Crystal & Symmetry & Case & Theory & Calculated smallest direct gap [eV] & measured \\
\hline
Se1 Sn1 Te6 Zn6 & Cm & - & GGA-PBE & 0.570 & - \\
Al1 Ga2 In1 O6 & Cm & -0.8% isotropic strain within the (001) plane & HSE06@PBE & 4.179 & - \\
CaSnPbCl6 & P312 & - & HSE03 & 3.576 & - \\
ordered Mg$_{0.5}$Zn$_{0.5}$O & P3m1 & +1.5% axial strain in the [0001] direction & TPSS & 1.900 & Mg0.5Zn0.5O (alloy, P63mc): band gap = 4.5 eV (film) \\
La1 Lu1 O3 & P3m1 & +1% isotropic strain within the (0001) plane & WC & 3.656 & La1 Lu1 O3 (Pnma): optical gap = 5.6 eV (at an unstated temperature, on a single crystal) \\
Mg4H2O5 & P-3m1 & +1% uniaxial strain along [1-100] & HSE06@PBE & 6.090 & - \\
InGaO$_3$ II & - & P = 3 GPa & mBJ & 4.130 & InGaO3 (β-Ga2O3 type, C2/m) at ambient pressure: band gap = 3.3 eV (approximate) \\
ordered Si$_{0.125}$Ge$_{0.875}$ & P-43m & -1.6% isotropic strain within the (111) plane & r²SCAN & 0.665 & - \\